Simulation summary

Compound & Symmetry & Case & experiment & Theory & Remark & Result \\
\hline
ZrNbC2 & R-3m & W substituting for Nb, 1 in 7 & - & vdW-DF-cx & - & density of states within about 0.4 eV of the Fermi level 0.309 states/eV per atom \\
wurtzite BP & P63mc & (11-20) surface, 7.9 Å film & - & PBE+D3(BJ) & - & ionization potential 5.62 eV \\
AuGaTe2 & P3m1 & - & - & PET-OMat-S (machine-learned potential) & - & elastic constant C44 9.35 GPa \\
(100) TiCrSi2 surface & Imm2 & 4.4 Å thick & - & DFT (PBEsol) & doubtful & surface energy 2.15 J/m2 \\
Na3AgIn2 & Fd-3m & neutral Na-on-In antisite, 24-atom cell & - & DFT (LDA) & - & density of states within about 0.4 eV of the Fermi level 0.355 states/eV per atom \\
zinc indium selenide & I-4 & magnesium-for-zinc substitution (Mg_Zn), biaxial ε_∥ = +0.75% on (001), doping level 1/5 & - & DFT (PBEsol) & - & lattice constant a 5.718 Å; lattice constant c 11.48 Å; mean distance from the doped site to its 4 nearest neighbours 2.579 Å; change in volume per atom 0.617 % \\
Mn2Fe3 & Immm & (001) surface, 12.5 Å film & - & DFT (PBE) & doubtful & magnetic moment 0.49 μB/atom \\
Ru2Ir5Co5 & P3m1 & - & - & DFT (PBEsol) & - & density of states within about 0.4 eV of the Fermi level 1.179 states/eV per atom; spin polarisation near the Fermi level -1.60 %; largest spin moment on one atom 1.604 μB \\
(100) TaNiSi2 surface & Pmn21 & 8.2 Å thick & - & DFT (PBEsol) & doubtful: it includes the strain energy of another functional's geometry & surface energy 1.53 J/m2 \\
MgLa2O4 & I4/mmm & - & - & revTPSS & - & electron effective mass 0.52 m_e \\
Pb2SSe & R-3m & neutral S vacancy, 28-atom cell & undoped PbS0.5Se0.5 (alloy, Fm-3m): band gap 0.33 eV (300 K) & DFT (PBEsol) & - & computed widest gap near the Fermi level 0.429 eV; computed gap between filled and empty levels 0.429 eV \\
SnGe4Se2Te3 & Cm & neutral Ge-on-Se antisite (site 2 of 2), 30-atom cell, from the pure elements & - & DFT (PBEsol) & doubtful & formation energy 1.39 eV \\
RbBiO3 & Pm-3m & - & - & DFT (LDA) & - & volume 15.3 Å³/atom \\
ordered Mg0.5Zn0.5WO4 & P2 & - & - & DFT (PBEsol) & - & lattice constant a 4.683 Å; lattice constant b 5.698 Å; lattice constant c 4.930 Å \\
ordered W0.25Mo0.75STe & P3m1 & antimony-for-tellurium substitution (Sb_Te) (site 1 of 4), sublattice concentration 1/12 & - & rev-vdW-DF2 & - & lattice constant a 3.351 Å; mean distance from the doped site to its 3 nearest neighbours 2.778 Å; change in volume per atom -0.356 % \\
(110) TiNbRu2 surface & Fm-3m & 4.4 Å thick & - & optB88-vdW & - & work function 4.13 eV \\
(10-10) Ir2AlSi2 surface & P-3m1 & 7.1 Å thick & - & DFT (PBE) & doubtful: it includes the strain energy of another functional's geometry & surface energy 1.76 J/m2 \\
ordered In0.2Ga0.4Al0.4As & R3m & - & - & DFT (PBEsol) & doubtful: it includes the strain energy of another functional's geometry & formation energy -0.31 eV/atom \\
fcc elemental iron & - & - & Fe (fcc, Fm-3m): saturation moment per atom 2.5 μB (film, metastable fcc, epitaxial, high-spin, lattice constant 3.65 A) & SCAN & - & magnetic moment 2.65 μB/atom \\
(11-20) PbCdSSe surface & R3m & 4.2 Å thick & - & hybrid DFT (HSE06) & - & computed smallest direct gap 2.509 eV \\
Pb3Se2Te & P21/m & (010) surface, 8.8 Å film & - & HSE06@PBE & - & ionization potential 5.01 eV \\
ordered W0.25Mo0.75N & P-3m1 & neutral vacancy on the tungsten sublattice (V_W), 32-site supercell & - & DFT (r2SCAN) & doubtful: the average over energy may be far from the value at the Fermi level itself, and can even change the other way & density of states within about 0.4 eV of the Fermi level 0.374 states/eV per atom \\
Al2PAs & R3m & - & - & DFT (PBEsol) & - & lowest optical phonon at the zone centre (negative if imaginary) 85.09 cm⁻¹ \\
(10-10) Y2In surface & P63/mmc & 13.8 Å thick & - & DFT (PBEsol) & - & surface energy 1.19 J/m2 \\